Sn2GeSi (P3m1), +1% uniaxial strain along [0001] by LDA → cell volume per atom 27.5 Å^3/atom
GaIn3As4 (Pmm2) by PBEsol → cell volume per atom 26.7 Å^3/atom
ScBa₂NbO₆ (P4/mmm), +4.5% (001) biaxial strain by PBEsol → cell volume per atom 14.8 Å^3/atom
Ga₃NAs₂ (Imm2) by r2SCAN → cell volume per atom 18.3 Å^3/atom
Mo (Im-3m) by r2SCAN → cell volume per atom 15.7 Å^3/atom; vs observed: volume = 15.58 Å³/atom (diffraction)
Cs2PbSnI6 (P4/m) by PET-OMat-S (machine-learned potential) → cell volume per atom 49.7 Å^3/atom
LuScTa2Se8 (Cm), -1.5% biaxial strain in the (010) plane by MACE-MPA-0+D3(BJ) (machine-learned potential) → cell volume per atom 24.5 Å^3/atom
wurtzite GaN (P63mc), -1.5% biaxial strain in the (0001) plane by GFN1-xTB (tight binding) → cell volume per atom 12.7 Å^3/atom; vs observed: unstrained GaN (P63mc): volume = 11.52 Å³/atom (diffraction)
Y₆ScInN₈ (C2/m) by r2SCAN → cell volume per atom 14.0 Å^3/atom
HgFe2As4O14 (P-1) by PBE+U → cell volume per atom 14.2 Å^3/atom
WMo₃S₈ (P6̄m2), [112̄0] axis strained uniaxially by -0.75% by PBE+D3(BJ) → cell volume per atom 17.2 Å^3/atom
Mn3InC (Pm-3m) by PBEsol → cell volume per atom 11.5 Å^3/atom
AlCu (P6̄m2), +1.6% (0001) biaxial strain by EAM (force field) (remark: doubtful: it relaxed to a cell whose proportions differ from the given one's by over 8%) → cell volume per atom 14.5 Å^3/atom; vs observed: unstrained AlCu (C2/m): volume = 14.03 Å³/atom (diffraction)
Hf₂ZrSe₃Te₃ (P3m1) by PBE+D3(BJ) → cell volume per atom 26.6 Å^3/atom
Hf₂TiSe₆ (R3̄), [112̄0] axis strained uniaxially by -1.2% by PBE+D3(BJ) → cell volume per atom 22.9 Å^3/atom
NbRu₂Co₃ (P3m1) by MACE-MPA-0 (machine-learned potential) → cell volume per atom 13.3 Å^3/atom
TiCrAlC (P63mc) by MACE-MPA-0 (machine-learned potential) → cell volume per atom 12.4 Å^3/atom
Co₂PtNi (C2/m), +1.2% (001) biaxial strain by EAM (force field) → cell volume per atom 11.8 Å^3/atom
WTa₃O₈ (Cmmm), +3% (001) biaxial strain by PBE → cell volume per atom 12.3 Å^3/atom
Hf₃ZrO₈ (Pmm2), +1.2% (100) biaxial strain by PBE → cell volume per atom 11.5 Å^3/atom
BaSrHfZrO6 (F-43m) by r2SCAN → cell volume per atom 14.4 Å^3/atom
YSc₄GaN₆ (Cmmm) by PBEsol → cell volume per atom 11.5 Å^3/atom
GaIn₅N₆ (P3m1) by PET-OMat-S (machine-learned potential) → cell volume per atom 15.4 Å^3/atom
Ta2O5 (Cmmm), -1.5% uniaxial strain along [010] by PBEsol → cell volume per atom 13.7 Å^3/atom; vs observed: unstrained Ta2O5 (Pmmm): volume = 12.73 Å³/atom (diffraction)
TaNbP₂ (P1) by PBE → cell volume per atom 15.9 Å^3/atom
L11 NiCu (R3̄m), +2% (0001) biaxial strain by PBEsol → cell volume per atom 11.1 Å^3/atom
K2NiF4-type Sr₂ZrO₄, -4.5% (001) biaxial strain by BLYP → cell volume per atom 15.4 Å^3/atom
Ta₂W₂Se₇Te (P1), [001] axis strained uniaxially by +2.4% by r²SCAN+D3(BJ) → cell volume per atom 22.2 Å^3/atom
Sn₂Ge₅Si (Pm), [100] axis strained uniaxially by +1.5% by PBE → cell volume per atom 26.7 Å^3/atom
VRu₅Co₄ (P4/mmm) by PBEsol → cell volume per atom 12.2 Å^3/atom
rock-salt InAs (Fm-3m) by r²SCAN+SOC → cell volume per atom 22.9 Å^3/atom; vs observed: InAs (F-43m): volume = 27.79 Å³/atom (diffraction)
8H-SiC, -0.75% (0001) biaxial strain by Tersoff (force field) → cell volume per atom 10.2 Å^3/atom; vs observed: unstrained SiC (8-layer polytype, P63mc): volume = 10.34 Å³/atom (diffraction)